Calculated properties

Pb$_8$S$_3$SeTe$_4$ in R$\bar{3}$m, rhombohedral
functional: GGA-PBEsol
remark: without LO-TO splitting
maximum zone-center phonon frequency (no LO-TO splitting): 162 1/cm

SrCaS$_2$O$_8$ in R$\bar{3}$, rhombohedral
functional: PBEsol+D3(BJ)
formation energy: -2.40 eV atom⁻¹

CaIn$_2$S$_3$O in Cm, monoclinic
functional: GGA-PBEsol
atomic volume: 20.8 Å^3/atom

Be$_2$Zn$_3$Se$_5$ in R3m, rhombohedral
functional: GGA-PBEsol
formation energy: -0.68 eV atom⁻¹

chalcopyrite CuInSe$_2$, (110) in-plane biaxial strain of +2.4%
functional: N12
remark: without LO-TO splitting
maximum zone-center phonon frequency (no LO-TO splitting): 196 1/cm
expt.: unstrained CuInSe2 (I-42d): highest zone-centre phonon = 212 cm⁻¹ (unpolarised far-infrared reflectivity)

SrCu$_2$O$_2$ in I4$_1$/amd, tetragonal
functional: GGA-PBEsol
lowest Γ-point phonon frequency excluding acoustic modes (imaginary reported as negative): 51.95 1/cm
direction-averaged lattice contribution to the thermal conductivity at room temperature: 2.240 W m⁻¹ K⁻¹
κ$_{ph}$(300 K) perpendicular to the c axis: 2.118 W m⁻¹ K⁻¹
κ$_L$ along the c axis at room temperature: 2.485 W m⁻¹ K⁻¹
isotopically pure lattice thermal conductivity κ$_{pure}$ at room temperature, averaged over x, y and z: 2.247 W m⁻¹ K⁻¹

V$_4$C$_2$PS in P$\bar{6}$m2, hexagonal
functional: HSEsol
N(E) within ~0.2 eV of E$_F$: 0.402 states/eV per atom

FrRb$_2$H$_3$ in P$\bar{3}$m1, trigonal
functional: r2SCAN+rVV10
atomic volume: 28.4 Å^3/atom

Al$_2$AsSb in I$\bar{4}$2d, tetragonal
functional: TASK
harmonic average of the effective mass of holes over crystal directions: 0.325 mₑ

AgTaCu2 in P-6m2
functional: HSE
atomic volume: 15.4 Å^3/atom

cubic CsCdCl$_3$ in Pm$\bar{3}$m, cubic, (001) in-plane biaxial strain of +3%
functional: BLYP
atomic volume: 33.3 Å^3/atom
expt.: unstrained CsCdCl3 (Pm-3m): volume = 28.12 Å³/atom (diffraction)

BeS in P4/nmm, tetragonal, lattice fixed to that of BeSe
functional: HSE06+D3(BJ)
calculated bandgap: 4.55 eV
expt.: unstrained BeS (F-43m): band gap = 5.5 eV

MgAgAl4 in C2/m
functional: HISS+SOC
atomic volume: 17.3 Å^3/atom

ScFe$_2$In in Fm$\bar{3}$m, cubic
functional: r²SCAN
remark: doubtful; without LO-TO splitting
maximum zone-center phonon frequency (no LO-TO splitting): 206 1/cm

LaY$_3$Rh$_4$ in Cm, monoclinic
functional: MACE-MPA-0 (machine-learned potential)
bulk modulus: 88 GPa

Ni$_4$TeS$_3$ in Pm, monoclinic, under uniaxial strain of -0.75% in the [100] direction
functional: r2SCAN+rVV10
lowest Γ-point phonon frequency excluding acoustic modes (imaginary reported as negative): 72.40 1/cm

TaNi in P4/nmm, tetragonal, (001) in-plane biaxial strain of +1.5%, no out-of-plane cell relaxation
functional: GGA-PBEsol
lowest Γ-point phonon frequency excluding acoustic modes (imaginary reported as negative): 135.2 1/cm

Cd$_3$MnSe$_4$ in R3m, rhombohedral
functional: r2SCAN+rVV10
remark: not the ground state
harmonic average of the effective mass of holes over crystal directions: 0.288 mₑ
highest spin magnetic moment among all atomic sites: 4.491 μB

B2 TiRu in Pm$\bar{3}$m, cubic, under uniaxial strain of -1.5% in the [111] direction
functional: GGA-PBEsol
remark: without LO-TO splitting
maximum zone-center phonon frequency (no LO-TO splitting): 240 1/cm

Au$_2$Cu$_3$ in I4/mmm, tetragonal
functional: OFR2
calculated bandgap: 0.00 eV

rocksalt TiC in Fm$\bar{3}$m, cubic, under uniaxial strain of +0.75% in the [001] direction
functional: MEAM (force field)
lowest Γ-point phonon frequency excluding acoustic modes (imaginary reported as negative): 680.4 1/cm

Zr$_2$TiV$_3$O$_2$ in Imm2, orthorhombic
functional: HSE
remark: doubtful: the cell and its end members may not have kept one structure
enthalpy of mixing ΔH$_{mix}$ from the Cmmm end members ZrTi$_2$O and ZrV$_2$O: 45.47 meV atom⁻¹

Cs$_2$GaF$_5$ in P4/mmm, tetragonal
functional: HISS
lowest Γ-point phonon frequency excluding acoustic modes (imaginary reported as negative): 50.41 1/cm

Au2AsPSe8 in P1
functional: r2SCAN+D3(BJ)
lowest Γ-point phonon frequency excluding acoustic modes (imaginary reported as negative): 37.01 1/cm

Mo$_2$SSe$_2$Te in R3m, rhombohedral, (0001) in-plane biaxial strain of +2.4%, no out-of-plane cell relaxation
functional: MACE-MPA-0+D3(BJ) (machine-learned potential)
remark: without LO-TO splitting
maximum zone-center phonon frequency (no LO-TO splitting): 381 1/cm

Ga$_3$Al$_2$P$_4$Bi in R3m, rhombohedral
functional: HSE
N(E) within ~0.2 eV of E$_F$: 0.055 states/eV per atom

Be$_3$Cd$_2$Zn$_2$Se$_7$ in R3m, rhombohedral
functional: GGA-PBEsol
bulk modulus: 64 GPa

Cs2RbInI4 in P2/m
functional: mBEEF
formation energy: -1.52 eV atom⁻¹

Sn$_3$GeSi$_6$ in R3m, rhombohedral
functional: HSE
calculated bandgap: 0.43 eV

Ba$_2$MgIn$_3$ in Cm, monoclinic
functional: r²SCAN
λ: 0.381
electronic mean free path ℓ at room temperature: 5.457 nm

BaSc$_2$Mg in Fm$\bar{3}$m, cubic
functional: vdW-DF3-opt2
remark: without LO-TO splitting
maximum zone-center phonon frequency (no LO-TO splitting): 175 1/cm

Mn4BC in I422
functional: r²SCAN
lowest Γ-point phonon frequency excluding acoustic modes (imaginary reported as negative): -182.5 1/cm